DFT results

* lanthanum lutetium aluminum oxide La₂LuAlO₆ (space group R3̄): DFT-PBEsol elastic constant C33 267.6 GPa, elastic constant C44 27.09 GPa, Poisson's ratio (Hill average) 0.399, longitudinal speed of sound in a polycrystal 5.293 km/s, transverse speed of sound in a polycrystal 2.173 km/s, elastic Debye temperature 314.9 K
* copper aluminum telluride CuAlTe₂ (space group I4̄2d), -1.5% biaxial strain parallel to (100): DFT-PBEsol (remark: without LO-TO splitting) highest zone-center phonon frequency 318 cm⁻¹
* Y2PdGa (space group Amm2): vdW-DF theoretical band gap 0.00 eV
* hafnium zirconium titanium nitride Hf₂ZrTi₃N₆ (space group C2/m): DFT-r2SCAN lattice constant a 5.411 Å, lattice constant b 9.373 Å, lattice constant c 5.361 Å, density 8.766 g/cm³, mean distance to the nearest neighbour 2.170 Å, β of the conventional cell 109.7 °
* ordered In₀.₅Ga₀.₅SeI (space group Cm), -1.5% biaxial strain parallel to (010): DFT (LDA) theoretical smallest direct gap 0.927 eV
* Ag₂CuSbO₄ (space group P1): DFT-HSE06 (remark: doubtful: it includes the strain energy of another functional's geometry) formation energy -0.54 eV per atom
* cobalt rhodium sulfide CoRh₃S₈ (space group R3̄m): rVV10 volume 18.3 Å³ per atom
* ordered LiIn₀.₅Ga₀.₅Se₂ (space group I4̄): DFT-r2SCAN lowest optical phonon at the zone centre (negative if imaginary) 69.70 cm⁻¹, mean electronic relative permittivity 5.338, long-wavelength refractive index (mean over directions) 2.311, birefringence (extraordinary less ordinary index) 0.082
* Ca₃Te₂Se (space group Immm): DFT-HSE06 formation energy -1.95 eV per atom
* barium molybdenum oxide BaMoO₄ (space group P2₁/m): DFT-PBEsol transverse speed of sound in a polycrystal 1.761 km/s, elastic Debye temperature 229.4 K [expt.: BaMoO4 (I41/a): Debye temperature 295 K (calorimetric, relaxation calorimetry at very low temperatures)]
* ordered Ba₀.₈Ca₀.₂Te (space group I4/mmm), +2.4% biaxial strain parallel to (110): DFT-PBEsol (remark: without LO-TO splitting) highest zone-center phonon frequency 149 cm⁻¹
* Ca4Fe (space group Pm-3m): DFT-HSE06 net magnetic moment 0.50 μB per atom